Computed values

formula, symmetry, case, method, volume [A^3/atom], measured
In2O3, R3m, -, SevenNet-l3i5+D3(BJ) (machine-learned potential), 13.8, In2O3 (R-3c): volume = 12.61 Å³/atom (diffraction)
B19 MoIr, -, +1% uniaxial strain along [010], r2SCAN, 14.9, unstrained MoIr (Pmma): volume = 14.64 Å³/atom (diffraction)
ordered Cs₀.₅Na₀.₅PbI₃, P4/mmm, -, PET-OMat-S+D3(BJ) (machine-learned potential), 50.7, -
LaTi₂BiO₆, R32, -, MACE-MPA-0 (machine-learned potential), 12.6, -